| formula | symmetry | system | theory | remark | result | expt. |
|---|---|---|---|---|---|---|
| hafnium tungsten gallium carbide (HfWGaC) | P-3m1 | - | DFT-HSE06 | - | computed E_gap 0.00 eV | - |
| manganese rhenium gallium silicide (MnRe3Ga4Si4) | I4mm | uniaxial [110] strain of -1.5% | revPBE0 | - | computed Eg^dir 1.839 eV | - |
| Ti2Co | I4/mmm | - | DFT-r2SCAN | - | a 3.004 Å; lattice constant c 9.605 Å; ρ 5.926 g/cm^3; mean distance to the closest neighbouring atom 2.593 Å | - |
| Ta2Ru2CN | Pm | - | DFT-PBEsol | - | bulk modulus 229 GPa | - |
| La-Ni-Sn compound LaNiSn | P4/nmm | - | DFT (LDA) | - | electronic DOS in a window of about ±0.2 eV centered on the Fermi energy 0.621 states/eV per atom | - |
| NiO2F2 | P-1 | +2.4% uniaxial strain along [010], other dimensions held | optB86b-vdW | - | computed Eg^dir 0.793 eV | - |
| zinc-blende CdS | - | uniaxial [111] strain of +0.75% | Stillinger-Weber (force field) | - | mean atomic volume 24.9 Å^3/atom | unstrained CdS (F-43m): volume = 24.81 Å³/atom (diffraction) |
| Cd5S3Se2 | I-4m2 | +2% uniaxial strain along [001] | DFT-HSE06 | - | wavenumber of the lowest-lying optical phonon at the Brillouin zone centre (negative if imaginary) 38.53 cm⁻¹ | - |
| NbCuNi6 | Cmmm | - | DFT-r2SCAN | - | maximum distance from Cu to its first-shell neighbors 2.552 Å | - |
| Mg-Pd-Zn compound Mg2Pd3Zn | P4/mmm | - | DFT-r2SCAN | - | mean atomic volume 15.1 Å^3/atom | - |
| magnesium ruthenium rhodium silicide (MgRuRhSi) | F-43m | - | DFT-PBEsol | - | C44 92.44 GPa; directionally averaged bare plasma frequency 6.120 eV; direction-averaged ρλ 10.85 10⁻¹⁶ Ω m²; Voigt-Reuss-Hill Poisson ratio ν_VRH 0.286; longitudinal wave speed cL in a polycrystal 6.509 km/s; polycrystalline shear wave velocity 3.566 km/s | - |
| scandium indium aluminum nitride (Sc2In2AlN5) | R-3m | - | SCAN | - | computed E_gap 1.83 eV | - |
| Sr2Li2SSeF2 | P4mm | - | AM05 | - | computed E_gap 3.28 eV | - |
| CP2Zn | R-3m | - | DFT-r2SCAN | - | formation energy 0.50 eV/atom | - |
| w-AsB | - | under an applied pressure of 12 GPa | r²SCAN-L | - | mean atomic volume 12.8 Å^3/atom | AsB (F-43m) at ambient pressure: volume = 13.63 Å³/atom (diffraction) |
| Ruddlesden-Popper O4Sr2Ti | - | under biaxial strain of +0.5% in the (110) plane | DFT-r2SCAN | without LO-TO splitting | ω_max(Γ) 554 cm⁻¹ | unstrained O4Sr2Ti (I4/mmm): highest zone-centre phonon = 578 cm⁻¹ (powder, Raman) |
| Pb2Se2SnTe | P3m1 | - | DFT-r2SCAN | - | formation energy -0.53 eV/atom | - |
| Pd-Ag compound Pd8Ag | I4/mmm | - | DFT-r2SCAN | - | electronic DOS in a window of about ±0.4 eV centered on the Fermi energy 1.542 states/eV per atom; highest zone-center phonon frequency of the computed cell 189.1 cm⁻¹ | - |
| ordered Ti0.5Hf0.5Ir | P4/mmm | - | DFT-PBEsol | - | C13 179.9 GPa; C33 385.9 GPa; C44 78.98 GPa; directionally averaged bare plasma frequency 5.254 eV; bare in-plane plasma frequency ωp,ab 5.076 eV; ωp ∥ c 5.593 eV | - |
| Hf-Cr-Mn compound Hf2CrMn3 | R-3m | - | MACE-MPA-0 (machine-learned potential) | - | C44 47.99 GPa; Voigt-Reuss-Hill Poisson ratio ν_VRH 0.357; longitudinal wave speed cL in a polycrystal 4.881 km/s; polycrystalline shear wave velocity 2.305 km/s; Debye characteristic temperature from elastic data 316.1 K | - |
| Ag2MgSe4Si | I-42m | - | DFT-PBEsol | without LO-TO splitting | ω_max(Γ) 402 cm⁻¹ | - |
| strontium scandium niobium oxide (Sr2ScNbO6) | C2/m | +1.2% shear, axes [001] and [010] | SCAN0 | - | computed E_gap 5.60 eV | - |
| BaNiLiGa | R3m | - | DFT-r2SCAN | - | formation energy -0.23 eV/atom | - |
| Tl2SiSe3 | P-1 | - | DFT-HSE06 | - | computed Eg^dir 2.594 eV | - |
| PH2F3 | Cmcm | at 0.5 GPa | r²SCAN+D3(BJ) | doubtful: it relaxed to a cell whose proportions differ from the given one's by over 8% | wavenumber of the lowest-lying optical phonon at the Brillouin zone centre (negative if imaginary) -30.21 cm⁻¹ | - |
| PtS4Se2Sn3Te2 | P1 | - | HSE06+D3(BJ) | - | reciprocal of the direction-averaged inverse hole effective mass 0.354 m_0; formation energy referenced to the Cm phases of Pt2S2SeTe and Sn2S2SeTe -30.14 meV per atom | - |
| ordered Mg0.8Zn0.2Se | I-4m2 | - | mBJ | - | reciprocal of the direction-averaged inverse hole effective mass 0.794 m_0 | - |
| Rh4NiIrAl6 | I4/mmm | - | TPSS | - | computed E_gap 0.00 eV | - |
| Cd-Pd-Cu compound CdPd2Cu | Fm-3m | in the ZnPd2Cu lattice | DFT (LDA) | - | computed E_gap 0.00 eV | - |
| Al4AsP3 | Pmm2 | - | DFT-PBEsol | - | arithmetic mean of the Voigt and Reuss shear moduli 44.17 GPa; Hill Young's modulus EH 112.6 GPa; Voigt-Reuss-Hill Poisson ratio ν_VRH 0.274; empirically estimated Vickers hardness 6.669 GPa; longitudinal wave speed cL in a polycrystal 7.222 km/s | - |
| CSiSn | P-3m1 | uniaxial [1-100] strain of -3% | DFT-PBEsol | without LO-TO splitting | ω_max(Γ) 833 cm⁻¹ | - |
| Rb2TaNbS6 | Imm2 | - | DFT-r2SCAN | - | formation energy -1.25 eV/atom | - |